| Compound | Space group | Case | Functional | Remark | Result | observed |
|---|---|---|---|---|---|---|
| tetragonal CHN | - | P = 2 GPa | r2SCAN+D4 | - | cell volume per atom 10.8 Å3/atom | - |
| A15 V3Pd | Pm-3n | - | BEEF-vdW | - | density of states within about 0.2 eV of the Fermi energy 1.648 states/eV per atom | - |
| Ca2Co2Cu | Immm | spins up-up-down | GGA-PBEsol | - | density of states within about 0.4 eV of the Fermi energy 1.024 states/eV per atom; spin polarization near EF -12.23 %; largest local spin magnetic moment μ_spin 0.979 μB; total energy relative to the calculation initialised with parallel magnetic moments -7.137 meV per Co atom | - |
| TiPtGe2 | Pmc21 | -3% uniaxial strain along [010] | r2SCAN meta-GGA | - | computed Eg 0.00 eV | - |
| Bi5GeS5 | No. 12 | - | DFT-LDA | - | computed Eg 0.00 eV | - |
| ordered ZnGa1.5Al0.5O4 | No. 166 | - | revTPSS | - | computed direct gap Eg,dir 3.001 eV | - |
| rhodochrosite (MnCO3) | R-3c | - | GGA-PBEsol | - | net magnetization 0.00 μB/atom | - |
| ordered AlAs0.25Sb0.75 | No. 42 | - | PBE0 | - | computed Eg 2.33 eV | - |
| Tl2GaAl2N5 | No. 119 | with the lattice vectors of In2GaAl2N5 | HSE06 hybrid DFT | - | computed direct gap Eg,dir 0.874 eV | - |
| LiTCB | No. 215 | - | DD-RSH-CAM | - | computed direct gap Eg,dir 10.98 eV | - |
| N2SeS2O2 | No. 15 | - | CAM-B3LYP | - | computed Eg 5.14 eV | - |
| Si5C3 | No. 115 | P = 6 GPa | HSE06 hybrid DFT | doubtful | density of states within about 0.2 eV of the Fermi energy 0.160 states/eV per atom | - |
| germanium(IV) selenide | No. 122 | - | HSE06 hybrid DFT | - | computed Eg 2.65 eV | GeSe2 (P21/c): band gap = 2.74 eV (at an unstated temperature) |
| MnAu2Ag6 | No. 2 | +2% axial strain in the [100] direction | GGA-PBEsol | - | cell volume per atom 16.5 Å3/atom | - |
| magnesium telluride | No. 216 | - | DFT-LDA | - | single-crystal elastic constant C44 15.82 GPa; Poisson's ratio (Voigt–Reuss–Hill average) 0.367; polycrystalline P-wave velocity 3.732 km/s; transverse wave speed cT in a polycrystalline solid 1.712 km/s; elastic Debye temperature θD 180.0 K | - |
| NiAlCl6 | No. 12 | +1.5% (100) biaxial strain | r2SCAN+rVV10 | doubtful: the gap is so narrow that the bands may be crossed or inverted | computed Eg 0.12 eV | - |